As measured, unstrained HfO2 (phase not stated) has a band gap of 5.8 eV (approximate value). GW (G0W0@r2SCAN) gives HfO2 in Pbcn (+1.5% uniaxial strain along [001], other dimensions held) a calculated Eg of 6.6 eV.

SOGGA11 gives MgZrS2 (magnesium zirconium sulfide) in P6_3/mmc a calculated min. direct gap of 1.009 eV.

SevenNet-l3i5 (machine-learned potential) predicts that HfAl4C5 (hafnium aluminum carbide) in R-3m has an atomic volume of 10 Å³ per atom.

EAM (force field) gives TaTiAl10 intermetallic in R-3 (-1% biaxial strain parallel to (11-20)) a strain energy per atom of 0.919 meV atom⁻¹ and an average in-plane stress (tensile positive) of -0.908 GPa.

DFT-r2SCAN predicts that MgScCuZn intermetallic in F-43m has an atomic volume of 17 Å³ per atom.

DFT (LDA) gives Sr7Bi3O2 in I4/mmm an average DOS within approximately ±0.4 eV of the Fermi level of 0.424 states/eV per atom.

vdW-DF-cx gives SbGaO3 in R3m (keeping the SbAlO3 lattice) a calculated Eg of 3.1 eV.

DFT-r2SCAN predicts that a sheet of SnMoTe4 has an average nearest-neighbour interatomic distance of 2.830 Å, a vertical distance between the top and bottom atoms of 4.593 Å, a cell parameter a of 3.657 Å, a unit cell dimension b of 6.283 Å and a Sn-site bond length averaged over the 8 nearest neighbours of 3.036 Å.

DFT-HSE06 gives Zr3Ga3Al2 intermetallic in Pmmm a Debye temperature from elastic constants of 437.6 K.

DFT-PBEsol gives Ga2CuAgO4 (gallium copper silver oxide) in P-6m2 (remark: doubtful) a directionally averaged hole effective mass (harmonic mean) of 4.792 m_e.

DFT-r2SCAN predicts that SrGa2 in P6/mmm (+3% uniaxial strain along [1-100]) has an atomic volume of 26 Å³ per atom.

TASK predicts that BaIn2O4 in I4/mmm (on the lattice of SrIn2O4) has a CBM effective mass of 0.35 m_e.

DFT (LDA) gives WAu4 intermetallic in I4/m (uniaxial strain ∥ [100]: -1%) (remark: doubtful: the average over energy may be far from the value at the Fermi level itself, and can even change the other way) an average DOS within approximately ±0.2 eV of the Fermi level of 0.975 states/eV per atom.

TASK gives Nb2V2Pt intermetallic in Cm a calculated Eg of 0.0 eV.

rev-vdW-DF2 predicts that PdTe6Br2 in P-1 has a volumetric mass density of 6.321 g/cc, an average nearest-neighbour interatomic distance of 2.724 Å, a unit cell dimension b of 8.620 Å, a length of lattice vector c of 8.660 Å and a mean distance between the Te site and its first-shell neighbors of 2.967 Å.

In the lab, ZnV2O4 (Fd-3m) shows a volume of 10.62 Å³/atom (diffraction). DFT-PBEsol gives ZnV2O4 in I41/amd an atomic volume of 10 Å³ per atom.

DFT-HSE06 predicts that BaCdMnO4 (barium cadmium manganese oxide) in Fmm2 has a calculated Eg of 2.0 eV.

DFT-HSE06 predicts that KMg4Bi3 intermetallic in P4/mmm (remark: doubtful: it includes the strain energy of another functional's geometry) has a formation energy of -0.4 eV/atom.

DFT (LDA) predicts that CdSb2 (cadmium antimonide) in P-3m1 has a softest optical mode frequency at q = 0 (negative if unstable) of 84.08 cm⁻¹.

DFT-r2SCAN gives Mg2ScWO6 (magnesium scandium tungsten oxide) in R3 (R3-ordered, unlike-pair fraction 25%) an atomic volume of 11 Å³ per atom.

DFT-PBEsol predicts that MgMnRu2 in R-3m (+3% biaxial strain in the (0001) plane) has an average DOS within approximately ±0.4 eV of the Fermi level of 1.132 states/eV per atom, a largest single-site spin moment (m_max) of 2.480 μB, a strain energy per atom of 26.39 meV atom⁻¹ and an average in-plane stress (tensile positive) of 10.14 GPa.

PET-OMat-S (machine-learned potential) predicts that Pt7Ge in Fm-3m (+1% uniaxial strain along [110]) has an atomic volume of 16 Å³ per atom.

DFT-HSE06 gives Pb3Zn3S2Se4 in Cm a calculated Eg of 1.6 eV.

DFT-HSE06 gives Mg2Zn4Se5Te in Cm (-1% biaxial strain parallel to (100)) a longest Mg–neighbour distance in the first coordination sphere of 2.712 Å and a strain along the (100) plane normal of 0.674 %.

B3LYP predicts that HfZr2S2Se4 in P3m1 has a calculated min. direct gap of 2.053 eV.

DFT-r2SCAN predicts that Zr2VCo2Cu intermetallic in P2_1/m has a volumetric mass density of 7.903 g/cc, an average nearest-neighbour interatomic distance of 2.530 Å, a cell parameter a of 4.830 Å, a unit cell dimension b of 5.086 Å, a length of lattice vector c of 7.103 Å and a lattice angle β of the conventional cell of 92.63 degrees.

PET-OMAD-S (machine-learned potential) gives SnGeC4 in Cm a softest optical mode frequency at q = 0 (negative if unstable) of 83.79 cm⁻¹.

DFT-r2SCAN predicts that palladium(II) sulfide in P6_3/mmc has a C44 of -2.42 GPa.

DFT-r2SCAN predicts that Ta2MoO8 in Cmm2 (+0.8% biaxial strain in the (100) plane) (remark: doubtful: the k-points may have missed a band edge, or a crossing of bands) has a CBM effective mass of 3.70 m_e.

DFT-r2SCAN gives InBi in P4/nmm (+3% biaxial strain in the (100) plane) an average DOS within approximately ±0.2 eV of the Fermi level of 0.286 states/eV per atom and an average in-plane stress (tensile positive) of 1.085 GPa.

DFT-HSE06 gives CuGa2Te4 (copper gallium telluride) in C2 (remark: doubtful: it includes the strain energy of another functional's geometry) a total energy with respect to the I-42m-ordered phase of 3.334 meV atom⁻¹.

DFT-PBEsol gives orthorhombic Ti3Sn (applied [100]–[010] shear of +2.25%) an average DOS within approximately ±0.2 eV of the Fermi level of 0.978 states/eV per atom, a strain energy per atom of 1.051 meV atom⁻¹ and a tangential stress of 0.835 GPa.